Computed values

Crystal	Space group	System	Method	Remark	Result	expt.
Br6Cs2PbSn	Fm-3m, #225	+1.6% strain along [001], no Poisson relaxation	DFT (PBEsol)	-	computed band gap Eg 0.8 eV	-
ordered Hf0.25Zr0.75S2	P1, #1	under uniaxial strain of -1.6% in the [100] direction	CHGNet 0.3.0 (machine-learned potential)	-	V/N 21 Å³/atom	-
SrEu3O4	Pm-3m	-	LDA+U	doubtful	near-Fermi-level density of states (DOS, window half-width ≈ 0.2 eV) 0.049 states/eV per atom; spin polarization near EF 99.67 %	-
PdPTe	Cm	-	DFT (LDA)	-	V/N 19 Å³/atom	-
AsIMg2	R3m, #160	+1.5% equibiaxial strain in (0001)	DFT (PBEsol)	-	ΔE vs. the undeformed cell 3.391 meV atom⁻¹; average in-plane stress (σxx + σyy)/2 (tensile > 0) 1.143 GPa	-
GeO2	P3121, #152	at 6 gigapascals	r²SCAN+D3(BJ)	-	computed band gap Eg 4.4 eV	GeO2 (rutile, P42/mnm) at ambient pressure: band gap 4.68 eV
ordered Sr0.75Ca0.25Se	Cmmm, #65	-0.8% equibiaxial strain in (001)	PET-OMAD-S+D3(BJ) (machine-learned potential)	-	ΔE vs. the undeformed cell 1.089 meV atom⁻¹; average in-plane stress (σxx + σyy)/2 (tensile > 0) -0.803 GPa	-
h-BN	P63/mmc, #194	under uniaxial strain of -1.6% in the [0001] direction	rev-vdW-DF2	-	V/N 9 Å³/atom	unstrained BN (P63/mmc): volume 9.04 Å³/atom (diffraction)
Sn2Ge3S2Te3	Cm	-	DFT (r2SCAN)	-	shortest bond length from Sn to its first coordination sphere 2.710 Å; d_max from Sn to its first coordination shell 3.343 Å	-
CoPtRuSi6	P3m1, #156	-	DFT (PBE)	-	formation energy -0.4 eV atom⁻¹	-
NbW	R-3m	-	DFT (PBEsol)	-	V/N 17 Å³/atom	-
Ag	C2/m	+2.4% biaxial strain in the (001) plane	rVV10	-	V/N 18 Å³/atom	unstrained Ag (Fm-3m): volume 16.87 Å³/atom (diffraction)
ordered Bi2Se1.5Te1.5	Pm, #6	-	hybrid DFT (HSE06)	-	computed band gap Eg 1.1 eV	-
hcp Cu	P63/mmc, #194	-	GFN1-xTB (tight binding)	-	V/N 14 Å³/atom	Cu (Fm-3m): volume 11.58 Å³/atom (diffraction)
AlGaN3Y	P3m1, #156	-	PET-MAD-S 1.6+D3(BJ) (machine-learned potential)	-	Hill shear modulus 96.91 GPa; E_VRH 252.9 GPa; elastic stiffness c11 400.4 GPa; elastic stiffness c12 167.0 GPa; elastic stiffness c13 83.86 GPa; elastic stiffness c33 472.0 GPa	-
HfN3NbTi	I4mm, #107	under uniaxial strain of -0.5% in the [110] direction	SevenNet-l3i5 (machine-learned potential)	-	V/N 11 Å³/atom	-
Hg2AsF	R-3m	at 10 GPa	DFT (PBE)	-	near-Fermi-level density of states (DOS, window half-width ≈ 0.2 eV) 0.248 states/eV per atom; mean Fermi speed 6.907 10⁵ m/s	-
As2PPd4SbSr2	P4mm, #99	+1.6% equibiaxial strain in (100)	DFT (PBEsol)	-	near-Fermi-level density of states (DOS, window half-width ≈ 0.2 eV) 0.445 states/eV per atom; ΔE vs. the undeformed cell 4.944 meV atom⁻¹; average in-plane stress (σxx + σyy)/2 (tensile > 0) 2.411 GPa	-
PtSSe	C2/m, #12	-	PBE+D3(BJ)	-	unit-cell edge length a 11.53 Å; b lattice parameter 3.667 Å; c lattice constant 6.345 Å; density ρ 9.011 g/cm^3; average nearest-neighbor distance 2.434 Å; β angle of the conventional unit cell 122.8 °	-
Ru3Ni	Immm	-	PET-OMat-S (machine-learned potential)	-	formation energy 0.3 eV atom⁻¹	-
C2InNb	P63mc, #186	-	hybrid DFT (HSE06)	-	computed minimum direct band gap 1.914 eV	-
Ga2O5Si	Pnma, #62	-3% equibiaxial strain in (010)	HSE06@PBE	-	computed band gap Eg 5.2 eV	-
Ta7W	Im-3m, #229	+4.5% biaxial (001) strain at constant perpendicular cell length	DFT (PBE)	-	average nearest-neighbor distance 2.941 Å; shortest bond length from Ta to its first coordination sphere 2.941 Å; d_max from Ta to its first coordination shell 2.941 Å	-
Lu2NbO8Ta	Immm, #71	under uniaxial strain of +2.4% in the [001] direction	DFT (r2SCAN)	-	hole effective mass mh* harmonically averaged over directions 2.677 m0; ΔE vs. the undeformed cell 6.149 meV atom⁻¹; uniaxial stress σ (positive in tension) 6.764 GPa	-